First-principles data

When trigonal GaTlPAs in No. 156 is calculated with PBEsol (remark: without LO-TO splitting), the highest optical phonon frequency at Γ is 292 cm⁻¹.
When 2H-indium(III) arsenide is calculated with PBEsol (remark: without LO-TO splitting), the highest optical phonon frequency at Γ is 210 cm⁻¹. Measurements on InAs (P63mc) find a highest zone-centre phonon of 217.2 cm⁻¹ (nanostructure, 78 K, Raman scattering).